First-principles data

vdW-DF-cx gives HgF (mercurous fluoride) (I4/mmm) (at 0.5 GPa) a volume of 17.6 Å³/atom. In the lab, HgF (I4/mmm) at ambient pressure shows a volume of 18.25 Å³/atom (diffraction). SG4 gives BaLi₂SiS₃Se (P1) a volume of 21.9 Å³/atom. r2SCAN meta-GGA predicts that Rb₂LiNiF₆ (Fm3̄m) has a volume of 13.2 Å³/atom. PET-OMat-S (machine-learned potential) gives Pd₂CuAuZn (Cmcm) a volume of 14.9 Å³/atom. rSCAN predicts that LaAuAl (P6̄m2) has a volume of 24.2 Å³/atom. SCAN predicts that ilmenite-type CuVO₃ (R3̄) has a volume of 9.8 Å³/atom. r2SCAN+rVV10 gives HRhS2 (Pmn21) (-0.8% biaxial strain in the (010) plane) a volume of 15.6 Å³/atom. DFT (PBEsol) predicts that Mg₃Cu₂Zn₂P₄ (P3̄m1) (-2.4% uniaxial strain along [11-20]) has a volume of 15.9 Å³/atom. r2SCAN meta-GGA gives Sc2SiSe (R-3m) a volume of 20.6 Å³/atom. r2SCAN meta-GGA predicts that Pd₅Ag₂Te (I4mm) (-2.4% uniaxial strain along [001]) has a volume of 16.5 Å³/atom. SevenNet-0 (machine-learned potential) predicts that CoRuAgCu (Pmm2) has a volume of 13.8 Å³/atom. PET-OMat-S (machine-learned potential) gives Mg₂PbHg₄S₇ (R3m) a volume of 26.9 Å³/atom. r2SCAN meta-GGA predicts that ordered Mg₀.₄Hg₀.₆Se₀.₂Te₀.₈ (Immm) has a volume of 26.7 Å³/atom. PET-OMAD-S (machine-learned potential) predicts that Zn₂In₂GaGe (P1) (remark: doubtful) has a volume of 19.5 Å³/atom. PET-OMat-S (machine-learned potential) gives MgBe3Te4 (P-43m) a volume of 25.6 Å³/atom. rVV10 gives C₇H₈N₄S (P2₁) (at 2 GPa) a volume of 8.7 Å³/atom. In the lab, C7H8N4S (P21) at ambient pressure shows a volume of 10.49 Å³/atom (296 K, diffraction). DFT (PBEsol) gives ordered Mg₀.₅Cd₀.₅S (Pmc2₁) a volume of 23.6 Å³/atom. HSE06+D3 predicts that CO₂ (carbon dioxide) (Pa3̄) (at 4 GPa) has a volume of 11.9 Å³/atom. In the lab, CO2 (Pa-3) at ambient pressure shows a volume of 14.82 Å³/atom (150 K, diffraction). r2SCAN meta-GGA predicts that La2Pt2CuAuZn4 (P-4m2) has a volume of 19.4 Å³/atom. r2SCAN meta-GGA predicts that PtAl4Sn (P4/mmm) has a volume of 19.7 Å³/atom. HSE06 hybrid DFT gives V₅InC₂ (Immm) a volume of 11.8 Å³/atom. r2SCAN meta-GGA predicts that ordered AlP₀.₂Sb₀.₈ (R3m) (+0.5% biaxial strain in the (0001) plane) has a volume of 27.8 Å³/atom. SevenNet-l3i5+D3(BJ) (machine-learned potential) gives CSe₂ (carbon diselenide) (Pa3̄) (at 0.5 GPa) a volume of 28.2 Å³/atom. r2SCAN+D3(BJ) gives C₄H₄GaI₃N₂ (P1̄) (-2.4% biaxial strain in the (010) plane) a volume of 18.8 Å³/atom. When unstrained C4H4GaI3N2 (P-1) is measured, the volume is 19.56 Å³/atom (123 K, diffraction).